Computed values

Within HSE06@PBE, rock salt silver(I) bromide is found to have a calculated energy band gap of 1.94 eV. Experimentally, it has a band gap of 2.6 eV (NaCl structure, 298 K).

Within DFT (PBEsol), fluorite CdF2 in Fm-3m (at 9 GPa) is found to have a calculated energy band gap of 3.12 eV. Experiment gives CdF2 (Fm-3m) at ambient pressure a band gap of 8.0 eV (approximate).

Within DFT-LDA, Al (aluminum) in Fm-3m, #225 (+1.6% equibiaxial strain in (111)) is found to have a calculated energy band gap of 0.00 eV. Measurements on unstrained Al (Fm-3m) find a band gap of 0 eV (a metal, no gap).

Within DFT (PBEsol), TaMo in Pm-3m, #221 (in the WMo lattice) is found to have a calculated energy band gap of 0.00 eV.

Within HSE06@PBE, NaZnAs in P4/nmm, #129 (-0.75% equibiaxial strain in (001)) is found to have a calculated energy band gap of 1.23 eV.

Within HSE06@PBE, B3 beryllium selenide (-2.25% (001) biaxial strain, out-of-plane dimension fixed) is found to have a calculated energy band gap of 3.23 eV. In experiments on unstrained BeSe (F-43m), the band gap is 4.2 eV.

AgBiS2 (silver bismuth disulfide) in R-3m, #166 was studied in HSEsol, where its calculated energy band gap equals 0.96 eV. In the lab, AgBiS2 (phase not stated) shows a band gap of 0.9 eV (reflectivity).

tetragonal strontium dicarbide in I4/mmm, #139 was studied in TPSS, where its calculated energy band gap equals 1.82 eV.

MoAg in Pmma, #51 was studied in PW91, where its calculated energy band gap equals 0.00 eV.

rutile zinc difluoride was studied in DFT (PBE), where its calculated energy band gap equals 3.47 eV. In the lab, it shows a band gap of 7.0 eV.

MgTe (magnesium telluride) in Fm-3m, #225 was studied in PBE+D3, where its calculated energy band gap equals 0.40 eV. As measured, MgTe (F-43m) has a band gap of 3.6 eV.

zinc blende ZnSe in F-43m, #216 (+3% (110) biaxial strain, out-of-plane dimension fixed) was studied in HSE03, where its calculated energy band gap equals 1.94 eV. When unstrained ZnSe (F-43m) is measured, the band gap is 2.67 eV (300 K, direct).

2H graphite (carbon) (-0.5% equibiaxial strain in (0001)) was studied in optB88-vdW, where its calculated energy band gap equals 0.00 eV. Experiment gives unstrained C (graphite, P63/mmc) a band gap of 0.0 eV (0 K).

rock salt NaCl was studied in DFT (PBE), where its calculated energy band gap equals 5.01 eV. In the lab, it shows a band gap of 8.9 eV.

In2PN in R3m, #160 was studied in LAK, where its calculated energy band gap equals 0.00 eV.

rock-salt SrO in Fm-3m was studied in HSEsol, where its calculated energy band gap equals 4.66 eV. In experiments on SrO (Fm-3m), the band gap is 5.8 eV.

Within HSE06@PBE, In2AlSb3 in I-4m2 (on the lattice of Ga2AlSb3) is found to have a calculated energy band gap of 1.47 eV.

Within WC, CaZn2As2 in P-3m1 (at 6 GPa) is found to have a calculated energy band gap of 0.51 eV.

Within MS2, BeZnS2 in P3m1, #156 (-3% equibiaxial strain in (0001)) is found to have a calculated energy band gap of 3.17 eV.

alpha-lithium antimonide was studied in HSEsol, where its calculated energy band gap equals 0.95 eV. In the lab, it shows a band gap of 1.0 eV (hexagonal, n-type).

Within DFT-LDA, germanium-I (P = 1 GPa) is found to have a calculated energy band gap of 0.00 eV.

Within GW (G0W0@PBE), Rb2PtC2 in P-3m1, #164 is found to have a calculated energy band gap of 1.50 eV.

rock-salt NaF in Fm-3m (-3% uniaxial strain along [110], other dimensions held) was studied in PBE0@PBE, where its calculated energy band gap equals 9.42 eV. Experimentally, unstrained NaF (Fm-3m) has a band gap of 11.5 eV.

Within DFT (PBEsol), NaNbS2 in P63/mmc, #194 (uniaxial strain ε = -0.5% along [0001]) is found to have a calculated energy band gap of 0.58 eV.

TiNbAl2 in I4/mmm was studied in DFT (PBE), where its calculated energy band gap equals 0.00 eV.

Within DFT (PBEsol), InGa2AlAs4 in P-4m2, #115 is found to have a calculated energy band gap of 0.37 eV.

Within HSE06@PBE, antifluorite rubidium telluride is found to have a calculated energy band gap of 2.68 eV. As measured, Rb2Te (phase not stated) has a band gap of 3.3 eV.

WC-type niobium mononitride in P-6m2, #187 was studied in AM05, where its calculated energy band gap equals 0.00 eV. Experiment gives NbN (δ, cubic, Fm-3m) a band gap of 0 eV (a metal, no gap).

Within rev-vdW-DF2, TlYS2 in R-3m, #166 is found to have a calculated energy band gap of 1.40 eV.

wurtzite aluminum nitride in P63mc, #186 (+3% strain along [11-20], no Poisson relaxation) was studied in mBJ, where its calculated energy band gap equals 4.99 eV. In the lab, unstrained AlN (wurtzite, P63mc) shows a band gap of 6.2 eV (298 K).

wurtzite germanium carbide was studied in B3LYP, where its calculated energy band gap equals 4.05 eV.

hexagonal diamond Si in P63/mmc (+1.5% uniaxial strain along [11-20], other dimensions held) was studied in HSE06 hybrid DFT, where its calculated energy band gap equals 0.82 eV. As measured, unstrained Si (4-layer polytype, P63/mmc) has a band gap of 1.2 eV (optical transmission).